Computed values

Formula & Symmetry & Case & Theory & Average volume per atom [Å³/atom] & lab value \\
\hline
CoSn2Si & Cmce & - & PBE & 18 & - \\
CuBiO2 & R-3m & - & WC & 13 & - \\
Nd7Ni5In6Ge3 & P-6 & - & PBE & 22 & - \\
Ga₄C & R3̄m & - & LDA & 15 & - \\
Co4HfZrSi4 & C2/m & -1% biaxial strain in the (010) plane & MACE-MPA-0 (machine-learned potential) & 13 & - \\
MgZn₂O₃ & Cm & +2.4% uniaxial strain along [100] & rigid-ion Morse (force field) & 12 & - \\
half-Heusler HfNiSi & - & +0.75% uniaxial strain along [001] & PET-OMat-S (machine-learned potential) & 16 & - \\
Cs₂Ge₂Cl₃Br₃ & P4̄m2 & - & PBEsol & 31 & - \\
1T-TiSe₂ & - & - & optB88-vdW & 23 & volume 21.60 Å³/atom (diffraction) \\
LaCo₂B₂ & I4/mmm & - & PBE & 13 & - \\
Ni2GeSi & P21 & - & PBEsol & 12 & - \\
Cu₂Al₂Se₃Te & C2 & - & PBE & 24 & - \\